Calculated properties

PdSe2 (space group C2/c) was studied in r2SCAN, where its electron effective mass at 25° from the a axis equals 0.10 mₑ, its conduction-band effective mass along b equals 0.31 mₑ and its m_e* (25° from c*) equals 0.96 mₑ.
MnTa2(P2O7)3 (space group P21/c, No. 14) was studied in r2SCAN+U, where its computed smallest direct gap equals 1.97 eV and its computed E_g (with SOC) equals 1.82 eV.
Within HSE06, ZnMn(SeO4)2 (space group I-4m2, No. 119) is found to have a computed E_gap of 3.51 eV.
Within r2SCAN+rVV10, CsUTe2Cl (space group P21/m, No. 11) is found to have a m*_h,b of 3.1 mₑ.
Within r2SCAN, RhSbS3 (space group Pnma, No. 62) is found to have an elastic shear modulus of 34.6 GPa, a tensile modulus of 85.4 GPa, a transverse contraction ratio of 0.24, a mass per unit volume of 5.31 g/cm³, a bulk modulus −V(∂P/∂V) of 50.5 GPa and a universal elastic anisotropy index of 0.83.
Within r2SCAN, Sc5In (space group Cmmm) is found to have an elastic constant C11 of 93.7 GPa, an elastic constant C12 of 44.5 GPa, an elastic constant C13 of 47.2 GPa, an elastic constant C22 of 99.3 GPa, an elastic constant C23 of 45.5 GPa and an elastic constant C33 of 91.1 GPa.
Within r2SCAN, SrYPd2In4 (space group Amm2, No. 38) is found to have a density of electronic states at ε_F of 0.49 per eV per atom.
Within r2SCAN, beta-cryolite (Na3AlF6) (space group Immm, No. 71) is found to have a mean atomic volume of 12.3 Å³ per atom. Measurements on Na3AlF6 (P21/c) find a volume of 11.75 Å³/atom (diffraction).
Zr6IrSn2 (space group P-62m, No. 189) was studied in r2SCAN, where its unscreened Drude plasma energy equals 3.73 eV, its minimum Drude plasma frequency over polarization directions equals 2.40 eV, its lowest plasmon energy equals 16.46 eV, its plasmonic quality factor −ε_1/ε_2 at 633 nm equals 0.02, its solar absorptivity of the opaque material equals 45 % and its visible transmittance T_vis at a film thickness of 10 nm equals 27 %.
Ba2CrO4 (space group P21/c, No. 14) was studied in r2SCAN+U, where its elastic constant C11 equals 90.3 GPa, its elastic constant C12 equals 44.2 GPa, its elastic constant C13 equals 47.4 GPa, its elastic constant C22 equals 157 GPa, its elastic constant C23 equals 48.2 GPa and its elastic constant C33 equals 104 GPa.
Within r2SCAN, La2MnAgN (space group P4/mmm) is found to have a L* value of 74, a CIELAB a* of 0.00, a colour coordinate b* of 6 and a CIELAB chroma of 6.
Sr2Ag2Ge (space group C2/m, No. 12) was studied in r2SCAN, where its Ag 4d electron count per atom (filled states) equals 9.9, its occupied Ag 4d band center relative to the Fermi level equals -4.88 eV, its Ge 4s electron count per atom (filled states) equals 1.7, its occupied Ge 4s band center relative to the Fermi level equals -8.05 eV, its Ge 4p electron count per atom (filled states) equals 3.9 and its occupied Ge 4p band center relative to the Fermi level equals -1.64 eV.
Within r2SCAN, CaIrGaSn (space group Amm2, No. 38) (remark: metallic, and in good metals electrons carry most of the heat) is found to have a bulk/shear modulus ratio of 1.93, a longitudinal elastic wave velocity (v_l) of 3.89 km s⁻¹, a transverse speed of sound of 2.16 km s⁻¹, a mean sound velocity v_m of 2.40 km s⁻¹, a Debye temperature of 260 K and a minimum lattice thermal conductivity of 0.60 W/m·K.
Within r2SCAN, Na3PmEr2S6 (space group C2/m, No. 12) is found to have an electron density-of-states effective mass of 1.4 mₑ, an electron effective density of states (Nc) at room temperature of 4.1e+19 cm^-3, an energy of the next conduction band above the lowest one of 0.40 eV, an effective mass (holes) of 1.1 mₑ, a density-of-states mass m_d* for holes of 2.2 mₑ and a valence-band effective DOS at room temperature of 8e+19 cm^-3.
C2H8CaN8O6 (space group C2/c, No. 15) was studied in r2SCAN+rVV10, where its H 1s electron count per atom (filled states) equals 0.4 and its occupied H 1s band center relative to the valence band maximum equals -7.06 eV.
CaCoSn3 (space group I4mm) was studied in r2SCAN, where its N_3d(E_F) of Ca in states/(eV·Ca atom) equals 0.21, its N_3d(E_F) of Co in states/(eV·Co atom) equals 0.79, its N_5s(E_F) of Sn in states/(eV·Sn atom) equals 0.069 and its N_5p(E_F) of Sn in states/(eV·Sn atom) equals 0.28.
Sc4GeN2S (space group P-6m2, No. 187) was studied in r2SCAN, where its mean atomic volume equals 14.9 Å³ per atom.
Within r2SCAN, K2ZrO3 (space group Pnma) is found to have a compression modulus of 50 GPa.
K2UO4 (space group I4/mmm, No. 139) was studied in r2SCAN shifted to the HSE06 gap, where its long-wavelength index of refraction equals 1.83, its electronic dielectric constant equals 3.36, its n(589 nm) equals 1.87, its optical anisotropy Δn in the long-wavelength limit equals 0.020, its birefringence Δn at 589 nm equals 0.004 and its V-number equals 28.
Within r2SCAN, KPb2IrO6 (space group Pnnm, No. 58) is found to have a density of electronic states at ε_F of 0.19 per eV per atom.
PtCu2 (space group C2/m, No. 12) was studied in r2SCAN, where its heat of formation equals -0.15 eV per atom.
Within r2SCAN shifted to the HSE06 gap, BaCa2(CO3)2F2 (space group Cmcm, No. 63) is found to have an a-axis refractive index at 589 nm of 1.67, a refractive index along the b axis at 589 nm of 1.53 and a n (E ∥ c, λ = 589 nm) of 1.66. Experiment gives BaCa2(CO3)2F2 (Cmcm) a refractive index of 1.5 (podlesnoite, at 589 nm, least principal value) and a refractive index of 1.614 (podlesnoite, at 589 nm, greatest principal value).
MgPdGa4 (space group Cmcm, No. 63) was studied in r2SCAN, where its N_4d(E_F) of Pd in states/(eV·Pd atom) equals 0.14, its N_4s(E_F) of Ga in states/(eV·Ga atom) equals 0.067 and its N_4p(E_F) of Ga in states/(eV·Ga atom) equals 0.29.
The 119Sn Mössbauer spectrum of Mg2SnS4 (space group P4122, No. 91) was studied in r2SCAN, where its isomer shift at Sn nuclei (CaSnO3 or SnO2 standard) equals 1.06 mm/s, its quadrupole splitting (QS) at the Sn site equals -0.16 mm/s, its V_zz(Sn) equals 1.73 ×10²¹ V/m² and its η_Q(Sn) equals 0.82.